First-principles data

## YMgInSn [Pmmm]
r2SCAN meta-GGA results
bare plasma frequency ω$_{pl}$: 5.80 eV
RMS Fermi velocity: 8.58 ×10⁵ m/s
ρλ: 13.2 ×10⁻¹⁶ Ω m²
ω$_{p}$,min: 5.64 eV
ħω_p (max): 6.02 eV
figure of merit ρλ along the optimal transport axis: 12.2 ×10⁻¹⁶ Ω m²

## NiErSi$_{2}$ [Cmcm, No. 63]
r2SCAN meta-GGA results
average QTAIM charge of Er: 1.62 e
average QTAIM charge of Ni: -1.04 e
average QTAIM charge of Si: -0.29 e

## AlZn$_{2}$Ir$_{2}$NiTi$_{3}$ [Amm2, No. 38]
r2SCAN meta-GGA results
size of the Zn NMR quadrupolar coupling C$_{Q}$: 11.2 MHz
highest ν$_{NQR}$(Zn): 3.29 MHz
Al-site V$_{zz}$: 1.26 ×10²¹ V/m²
EFG asymmetry (Al): 0.41
size of the Al NMR quadrupolar coupling C$_{Q}$: 4.48 MHz
highest ν$_{NQR}$(Al): 1.30 MHz

## In$_{8}$Ag$_{2}$Cu$_{3}$ [Cmmm, No. 65]
r2SCAN meta-GGA results
atomic volume: 21.1 A^3/atom

## spinel calcium chromite
r²SCAN+U results
magnetic Curie temperature: 24 K
magnetic ordering temperature in the mean-field approximation: 43 K
Curie-Weiss temperature θ$_{CW}$: 43 K
magnon bandwidth: 12 meV
spin wave stiffness parameter D$_{sw}$: 5.8 meV Å²
A$_{ex}$: 0.17 pJ/m
measured: CaCr2O4 (Pmmn): Curie-Weiss temperature -564 K (from a Curie–Weiss fit, on a single crystal)

## Al$_{3}$RuSc$_{10}$ [P6$_{3}$/mmc, No. 194]
r2SCAN meta-GGA results
Ru-site V$_{zz}$: 14.3 ×10²¹ V/m²
EFG asymmetry (Ru): 0.00
size of the Ru NMR quadrupolar coupling C$_{Q}$: 159 MHz
highest ν$_{NQR}$(Ru): 47.8 MHz
Al-site V$_{zz}$: -1.47 ×10²¹ V/m²
EFG asymmetry (Al): 0.22

## NiTlAsO$_{4}$ [R$\bar{3}$, No. 148]
HSE06 hybrid DFT results
theoretical smallest direct band-gap energy E$_{g}$,dir: 4.53 eV
theoretical electronic band gap E$_{g}$ with SOC included: 4.39 eV

## ZnNi$_{3}$Mn$_{2}$ [P4/mmm, No. 123]
r2SCAN meta-GGA results
interband part of Im ε(ω) at a photon energy of 3 eV: 12
interband part of Im ε(ω) at a photon energy of 5 eV: 7.3

## Cu$_{2}$Pb$_{2}$Br$_{7}$ [C2/m, No. 12]
r²SCAN+rVV10 results
energy offset ΔE to the next same-spin valence band: 0.00 eV

## MoCd$_{2}$LiF$_{8}$ [Cmmm, No. 65]
HSE06 hybrid DFT results
theoretical smallest direct band-gap energy E$_{g}$,dir: 3.00 eV

## C10H8N2Se [P-1]
r²SCAN+rVV10 results
average atomic basin volume of carbon from Bader analysis: 10.5 Å^3
average atomic basin volume of hydrogen from Bader analysis: 6.1 Å^3
average atomic basin volume of nitrogen from Bader analysis: 16.0 Å^3
average atomic basin volume of selenium from Bader analysis: 29.0 Å^3

## Al$_{3}$Zr$_{12}$Sc [P4/mmm, No. 123]
r2SCAN meta-GGA results
CIELAB lightness L*: 80
color coordinate a*: 0.00
CIE b*: 2
chroma in the CIE L*a*b* colour space: 2